DFT results

crystal & symmetry & system & theory & remark & result & experimental value \\
\hline
Cs4SSe & R-3m, no. 166 & point defect P_{S}, 1 in 4 & HISS & - & theoretical width of the largest electronic gap close to E_F 1.732 eV; theoretical HOMO-LUMO energy gap ΔE_HL 1.732 eV; total spin magnetic moment of the cell 1 μB; highest spin moment of any atom 0.770 μB & - \\
CdHgS2 & Pna21 & - & HISS & - & theoretical width of the largest electronic gap close to E_F 1.774 eV; theoretical HOMO-LUMO energy gap ΔE_HL 1.774 eV & - \\
H4FeNBr3 & P6_3, no. 173 & - & r²SCAN+rVV10 & - & theoretical width of the largest electronic gap close to E_F 0.928 eV; theoretical HOMO-LUMO energy gap ΔE_HL 0.242 eV & - \\
Ga6PAs5 & Pmm2, no. 25 & - & GW (G0W0 from HSE06) & - & theoretical width of the largest electronic gap close to E_F 1.899 eV; theoretical HOMO-LUMO energy gap ΔE_HL 1.899 eV & - \\
ZrRb2Br6 & I4/m, no. 87 & point defect Ba_{Rb}, 1 in 8 & CAM-B3LYP & - & theoretical width of the largest electronic gap close to E_F 3.322 eV; theoretical HOMO-LUMO energy gap ΔE_HL 2.895 eV; total spin magnetic moment of the cell 1 μB; highest spin moment of any atom 0.178 μB & - \\
Al3In4P3As4 & Cm, no. 8 & - & LDA & - & theoretical width of the largest electronic gap close to E_F 0.276 eV; theoretical HOMO-LUMO energy gap ΔE_HL 0.276 eV & - \\
Zn3Cd2Se5 & I-4m2, no. 119 & point defect Au_{Zn} (site 1 of 2), 1 in 9 & PBEsol & doubtful: it relaxed to a cell whose proportions differ from the given one's by over 8% & theoretical width of the largest electronic gap close to E_F 0.449 eV; theoretical HOMO-LUMO energy gap ΔE_HL 0.000 eV & - \\
ZnSnPSb & Cc & Si substituting for P, 25% Si & r²SCAN+rVV10 & - & theoretical width of the largest electronic gap close to E_F 0.318 eV; theoretical HOMO-LUMO energy gap ΔE_HL 0.000 eV & - \\
Cd6ZnSe3Te4 & P1 & neutral Te interstitial, 28-atom cell & optB88-vdW & - & theoretical width of the largest electronic gap close to E_F 0.304 eV; theoretical HOMO-LUMO energy gap ΔE_HL 0.304 eV & - \\
ZnPSeS2 & - & 2D sheet & HISS & - & theoretical width of the largest electronic gap close to E_F 3.595 eV; theoretical HOMO-LUMO energy gap ΔE_HL 3.595 eV & - \\
PbCdO3 & R-3, no. 148 & - & HSE12 & - & theoretical width of the largest electronic gap close to E_F 1.771 eV; theoretical HOMO-LUMO energy gap ΔE_HL 1.771 eV & - \\
InCsBr3 & R-3, no. 148 & point defect In_{i}^0, 30-atom cell & HSE06 & - & theoretical width of the largest electronic gap close to E_F 0.700 eV; theoretical HOMO-LUMO energy gap ΔE_HL 0.000 eV & - \\
double perovskite barium zinc tungstate & - & vanadium substituting for tungsten, 1 in 4 & r²SCAN & - & theoretical width of the largest electronic gap close to E_F 2.354 eV; theoretical HOMO-LUMO energy gap ΔE_HL 0.000 eV & - \\
SnInCuS4 thiospinel & Imma, no. 74 & - & MGGAC & - & theoretical width of the largest electronic gap close to E_F 0.979 eV; theoretical HOMO-LUMO energy gap ΔE_HL 0.979 eV & SnInCuS4 (alloy, Fd-3m): band gap = 1.52 eV (UV-vis-NIR spectroscopy) \\
Sn4HfS6Se4 & P3m1, no. 156 & point defect V_{Se}^0 (site 3 of 4), 45-atom cell & HISS+SOC & - & theoretical width of the largest electronic gap close to E_F 1.166 eV; theoretical HOMO-LUMO energy gap ΔE_HL 1.166 eV & - \\
1T-titanium disulphide & P-3m1, no. 164 & point defect Lu_{Ti}, 1 in 9 & MS1 & - & theoretical width of the largest electronic gap close to E_F 0.398 eV; theoretical HOMO-LUMO energy gap ΔE_HL 0.000 eV & undoped TiS2 (CdI2 type, P-3m1): band gap = 0.3 eV (single crystal) \\